First-principles data

With rev-vdW-DF2, we obtain for SnGeSe2 (space group Pmc21) a volume of 25.3 Å³/atom.
With DFT-r2SCAN, we obtain for WMoS3O (space group #38) a volume of 16.3 Å³/atom.
Calculations on Zr2TiN3 (space group #11) (-2% biaxial strain in the (010) plane) with DFT-PBEsol yield a volume of 10.7 Å³/atom.
Calculations on Cu6FeGeS8 (space group F-43m) with DFT-PBEsol yield a volume of 17.4 Å³/atom.
With EAM (force field), we obtain for Fe2Pt2PdNi3 (space group #25) (-4.5% uniaxial strain along [001]) a volume of 12.3 Å³/atom.
Calculations on Li2Be2AsSb (space group #187) with DFT-PBEsol yield a volume of 17.0 Å³/atom.
Calculations on Mg4Sb2Se (space group #123) with DFT (LDA) yield a volume of 25.6 Å³/atom.
With DFT-PBE, we obtain for RuNbO4 (space group #65) a volume of 11.5 Å³/atom.
Calculations on Ga2Al4N3Sb3 (space group P3m1) (at 0.5 GPa) with r2SCAN+rVV10 yield a volume of 17.4 Å³/atom.
With PET-OMAD-S+D3(BJ) (machine-learned potential), we obtain for Mg3ZnS4 (space group #221) a volume of 16.4 Å³/atom.
Calculations on MgCd2ZnSe4 (space group P3m1) with DFT-PBEsol yield a volume of 26.1 Å³/atom.
Calculations on lead selenide (space group #63) with DFT (LDA) yield a volume of 26.6 Å³/atom. In the lab, PbSe (Fm-3m) shows a volume of 28.45 Å³/atom (120 K, diffraction).
Calculations on AuBiAsCl (space group #160) with DFT-PBEsol yield a volume of 25.0 Å³/atom.
With DFT-PBE, we obtain for α-lead orthovanadate a volume of 16.2 Å³/atom. In the lab, Pb3V2O8 (R-3m) shows a volume of 16.27 Å³/atom (diffraction).
With PBE+D3(BJ), we obtain for TiSnTe4 (space group #156) a volume of 28.3 Å³/atom.
With vdW-DF2, we obtain for ZrNb5N6 (space group #187) a volume of 11.7 Å³/atom.
With DFT-PBE, we obtain for fluorite-type platinum dialuminide (space group #225) a volume of 17.5 Å³/atom. When it is measured, the volume is 17.20 Å³/atom (diffraction).
With DFT-PBE, we obtain for Si2GeO6 (space group #21) (+0.8% uniaxial strain along [100]) a volume of 14.9 Å³/atom.
With PET-OMat-S (machine-learned potential), we obtain for Ti2Mo5CrN8 (space group P3m1) a volume of 9.8 Å³/atom.
With DFT-PBEsol, we obtain for TiTaRu2 (space group #123) (-0.5% uniaxial strain along [001]) a volume of 14.8 Å³/atom.
Calculations on rock-salt silver fluoride (space group #225) with DFT-PBEsol yield a volume of 14.5 Å³/atom. As measured, it has a volume of 14.89 Å³/atom (diffraction).
Calculations on PdAgCu2 (space group #123) (-0.75% biaxial strain in the (001) plane) with SevenNet-0 (machine-learned potential) yield a volume of 14.2 Å³/atom.
Calculations on Pt2NiAg2Cu7 (space group #47) (at 12 GPa) with EAM (force field) yield a volume of 11.9 Å³/atom.
With BLYP, we obtain for Li3SrGaTe4 (space group #215) a volume of 34.2 Å³/atom.